First-principles data

When TaSiC2 [Pm, No. 6] (under uniaxial strain of -1.5% in the [001] direction) is calculated with r2SCAN meta-GGA, the longest Ta–neighbour distance in the first coordination sphere is 2.167 Å and the mean ε_trans is 0.496 %. We ran DFT (PBE) on W3Ta5 [P2/m] and found that its volume is 17.4 Å3/atom. When Sr2CrO4 [Fmmm, No. 69] is calculated with WC (remark: not the ground state), the computed E_gap is 0.00 eV. In the lab, Sr2CrO4 (I4/mmm) shows a band gap of 0.3 eV (film, in-plane optical conductivity). We ran PBE+D3(BJ) on YMoSe3 [P3m1, No. 156] and found that its volume is 25.7 Å3/atom. When BeZnS2 [P-6m2, No. 187] is calculated with DFT (PBEsol), the hole effective mass (harmonic mean over directions) is 0.531 m0. When VHI [P6_3/mmc, No. 194] is calculated with DFT-LDA, the DOS near EF (about ±0.2 eV) is 1.252 states/eV per atom, the spin polarization P close to the Fermi level is 100 % and the largest local magnetic moment (spin contribution) is 2.544 μ_B. When tungsten tetraboride [Immm, No. 71] (+1.5% biaxial strain parallel to (001)) is calculated with LDA (VWN), the DOS near EF (about ±0.2 eV) is 0.086 states/eV per atom. When CoNiF4 [Cmmm, No. 65] (+2.4% biaxial strain parallel to (001)) is calculated with LDA (VWN)+U, the largest local magnetic moment (spin contribution) is 2.736 μ_B.